crystal; symmetry; case; functional; remark; computed VBM–CBM gap [eV]; experimental value
GeSi2; No. 12; +1.2% uniaxial strain along [100]; GW (G₀W₀@PBE); -; 0.91; -
CdZn4SSe4; No. 44; -; PBEsol+D3; -; 1.32; -
H2CdGeO4; No. 6; -3% biaxial strain in the (001) plane; HSE06@PBE; -; 3.16; -
ordered In0.5Ga0.5N; No. 156; -; HSE06@PBE; -; 1.28; In0.5Ga0.5N (alloy, wurtzite, P63mc): band gap 1.75 eV (film, 295 K, optical absorption)
SnGeSiN4; Pm; -2% biaxial strain in the (001) plane; HSE06@PBE; -; 2.90; -
GaAlAsSb; No. 160; -; PW91; -; 0.27; -
alpha-trisilicon tetranitride; -; -; PBE+D3(BJ); -; 4.58; optical gap 5.6 eV (powder, diffuse reflectance edge)
Pd2NiCd; Pmm2; no spin; TPSS; -; 0.00; -
TaMo5N6; No. 12; +2.4% uniaxial strain along [010]; PBEsol; -; 0.00; -
rutile ZnF2; P42/mnm; -; GW (G₀W₀@PBE); -; 6.86; band gap 7.0 eV
α-gallium sesquioxide; No. 167; +1% biaxial strain in the (0001) plane; LDA; -; 2.49; unstrained Ga2O3 (α, corundum, R-3c): band gap 5.1 eV
VSSe; -; two-dimensional structure; HSE06; -; 0.97; -
WOTe; No. 187; -; LDA; -; 0.00; -
ZnTiCSe; R3m; -; revPBE; -; 0.40; -
Pb2Si4C3Ge3; No. 156; at 1.5 GPa; rev-vdW-DF2; -; 0.00; -
Mg3ZnO4; Cmmm; +2.4% biaxial strain in the (001) plane; AM05; -; 2.90; -
ordered InSb0.8As0.2; No. 160; +1.5% uniaxial strain along [0001]; PBEsol; -; 0.00; -
InGaSTe2; -; two-dimensional structure; PBE; -; 0.00; -
RbAlO2 (rubidium aluminate); No. 227; on the lattice of CsAlO2; r2SCAN; -; 4.02; -
Ti2Si4C5; No. 166; on the lattice of Zr2Si4C5; rVV10; -; 0.00; -
WSiO4; No. 109; -; LDA; doubtful: the gap is so narrow that the bands may be crossed or inverted; 0.13; -
MnCoNi2; No. 47; -4.5% uniaxial strain along [001]; r2SCAN; -; 0.00; -
KLiSnN2; No. 115; -0.5% biaxial strain in the (100) plane; r2SCAN; -; 0.89; -
ordered InP0.5Sb0.5; No. 156; +1% biaxial strain in the (0001) plane; PBEsol+D3(BJ); -; 0.00; -